Q: What does GGA-PBEsol give for ZrIr2In (I4/mmm)?
A: The computed E_gap is 0.00 eV.

Q: What does HSE06 hybrid DFT give for the (100) surface plane of Ta5Mo2 (I4/mmm) (d_slab = 6.4 Å)?
A: The computed E_gap is 0.00 eV.

Task: estimate the r2SCAN+D3(BJ) result for the (010) surface plane of Cu2ZnSiS3Se (Cm) (d_slab = 14.8 Å).
Answer: computed E_gap 1.74 eV

Q: What does HSE06 hybrid DFT give for the (101) surface plane of SrNi2Si2 (I4/mmm) (d_slab = 7.5 Å)?
A: The computed E_gap is 0.00 eV.

Q: What does HSEsol give for ilmenite-type ZnGeO3 (R-3)?
A: The computed E_gap is 4.19 eV.

Q: What does HSE06 hybrid DFT give for a slab model of the (110) surface of Sc5NiAg4 (slab thickness of about 9 Å, indexed in the ordered cell, Ag atoms nearest the surface replaced with Au)?
A: The computed E_gap is 0.00 eV.

Task: estimate the HISS result for the (001) surface plane of Hf6MnZn5 (Immm) (d_slab = 13.7 Å).
Answer: computed E_gap 0.00 eV

Task: estimate the GGA-PBEsol result for TaRu3Al2 (P4/mmm).
Answer: computed E_gap 0.00 eV

Task: estimate the HSE06 hybrid DFT result for Zn5CdS2SeTe3 (Cm).
Answer: computed E_gap 1.80 eV

Q: What does r2SCAN+SOC give for TaTi2WMo2 (P4/mmm)?
A: The computed E_gap is 0.00 eV.

Q: What does DFT-LDA give for a sheet of SnTiNb2S8 (Cm) (2 layers)?
A: The computed E_gap is 0.00 eV.

Q: What does HSE06 hybrid DFT give for Rh2NiSn (Fm-3m)?
A: The computed E_gap is 0.00 eV.

Task: estimate the GGA-PBEsol result for the (10-10) surface plane of Rh5Co (P-3m1) (d_slab = 4.6 Å).
Answer: computed E_gap 0.00 eV

Task: estimate the GGA-PBEsol result for Mg3CdZnS3Se2 (Cm).
Answer: computed E_gap 2.03 eV

Q: What does optB86b-vdW give for SnSSe (C2/m)?
A: The computed E_gap is 0.84 eV.
Experimentally, SnSSe (alloy, P-3m1) has a band gap of 1.59 eV (nanostructure, diffuse reflectance).

Q: What does HSE06 hybrid DFT give for the (110) surface plane of LaYRhCu (F-43m) (d_slab = 9.9 Å)?
A: The computed E_gap is 0.00 eV.

Task: estimate the GGA-PBEsol result for the (11-20) surface plane of InSnSb (P6_3mc) (d_slab = 8.5 Å).
Answer: computed E_gap 0.00 eV

Task: estimate the HSE06+D3(BJ) result for PoSbBr (P3m1).
Answer: computed E_gap 0.66 eV

Q: What does r2SCAN meta-GGA give for SrPS4 (P-1)?
A: The computed E_gap is 2.46 eV.

Task: estimate the r2SCAN+D4+SOC result for In2SbSe (P4/mmm).
Answer: computed E_gap 0.00 eV

Task: estimate the HSEsol result for the (010) surface plane of IrB (iridium monoboride) (Pnma) (d_slab = 3.8 Å).
Answer: computed E_gap 0.00 eV

Task: estimate the HSE06 hybrid DFT result for the (010) surface plane of Cs2AgVS4 (Fddd) (d_slab = 7.0 Å).
Answer: computed E_gap 2.39 eV

Q: What does N12-SX give for SrAuAs (P-6m2)?
A: The computed E_gap is 0.00 eV.

Task: estimate the HSE06 hybrid DFT result for the (100) surface plane of AgBiSTe (P4/nmm) (d_slab = 9.4 Å).
Answer: computed E_gap 1.15 eV

Task: estimate the HISS result for a two-dimensional (2D) nanosheet of MnPdO4 (C2/m) (layer number N = 1) (remark: not the ground state).
Answer: computed E_gap 3.99 eV

Task: estimate the HSE06 hybrid DFT result for the (11-20) surface of CdAl4As4Se (R3m) (4.0 Å film).
Answer: computed E_gap 2.80 eV

Q: What does HSE06 hybrid DFT give for the (010) surface plane of Rb2ZrCl4Br2 (C2/m) (d_slab = 14.5 Å)?
A: The computed E_gap is 4.52 eV.
In the lab, bulk Rb2ZrCl4Br2 (alloy, Fm-3m) shows an optical gap of 3.78 eV (optical band gap).

Q: What does HSE06 hybrid DFT give for RuTlOCl4 (C2/m)?
A: The computed E_gap is 0.00 eV.

Q: What does HSE06 hybrid DFT give for the (010) surface plane of Y6Rh5Pd (Cmmm) (d_slab = 14.4 Å)?
A: The computed E_gap is 0.00 eV.

Q: What does r2SCAN+D3(BJ)-ATM+SOC give for the (101) surface of HfTa4Nb5 (P4/mmm) (12.9 Å film)?
A: The computed E_gap is 0.00 eV.

Task: estimate the BEEF-vdW result for In4Au8Bi3Sb (Fmm2).
Answer: computed E_gap 0.00 eV

Q: What does GGA-PBEsol give for the (010) surface plane of MgCoAs (Pnma) (d_slab = 9.8 Å)?
A: The computed E_gap is 0.00 eV.